Calculated properties

tetragonal Cu<sub>2</sub>HfSi<sub>2</sub> (space group P4/nmm) / r2SCAN meta-GGA / calculated energy gap: 0.00 eV
MoTeF10 (space group P21) / evGW0 / calculated energy gap: 6.35 eV
cubic GaAuHf (space group F-43m) / PBE0 / calculated energy gap: 1.43 eV
tetragonal YSi (yttrium monosilicide) (space group I4<sub>1</sub>/amd) / r2SCAN+rVV10 / calculated energy gap: 0.00 eV [expt.: YSi (Cmcm): band gap 0 eV (metallic, no gap)]
NdTa3O9 (space group P21/m) / HSE06 hybrid DFT (remark: 4f levels left out) / calculated energy gap: 4.81 eV
aragonite CaCO3 (space group Pnma) / HSE06 hybrid DFT / calculated energy gap: 6.22 eV
triclinic Mg<sub>2</sub>Li<sub>4</sub>GeSi<sub>3</sub>Te<sub>4</sub>S<sub>8</sub> (space group P1) / r2SCANh / calculated energy gap: 2.66 eV
hexagonal ScCl<sub>2</sub> (scandium dichloride) (space group P6<sub>3</sub>/mmc) / HSE06 hybrid DFT / calculated energy gap: 0.84 eV
trigonal ZnSi<sub>2</sub>N<sub>2</sub> (space group P-3m1) / HSE06 hybrid DFT / calculated energy gap: 0.25 eV
Li4PtAg4Sn3 (space group P31m) / r2SCAN meta-GGA / calculated energy gap: 0.00 eV
triclinic PtBi<sub>2</sub>Se<sub>2</sub> (space group P1) / r2SCAN meta-GGA / calculated energy gap: 0.00 eV
orthorhombic Hf<sub>2</sub>LaNaO<sub>6</sub> (space group Pmn2<sub>1</sub>) / HSE06 hybrid DFT / calculated energy gap: 5.72 eV
rhombohedral Y<sub>3</sub>Rb<sub>2</sub>BO<sub>4</sub>N<sub>2</sub> (space group R-3m) / DD-r2SCANH with spin-orbit coupling / calculated energy gap: 5.40 eV
Ba8Sb5I (space group I-4) / an optimally tuned hybrid with spin-orbit coupling / calculated energy gap: 1.47 eV
Sr3SiO (space group Pnma) / an optimally tuned hybrid with spin-orbit coupling / calculated energy gap: 0.72 eV [expt.: optical gap 0.84 eV (from a Tauc plot for a direct gap, at room temperature, by diffuse reflectance, on a pressed powder)]
monoclinic K<sub>2</sub>TiO<sub>4</sub> (space group Cc) / HSE06 hybrid DFT / calculated energy gap: 4.74 eV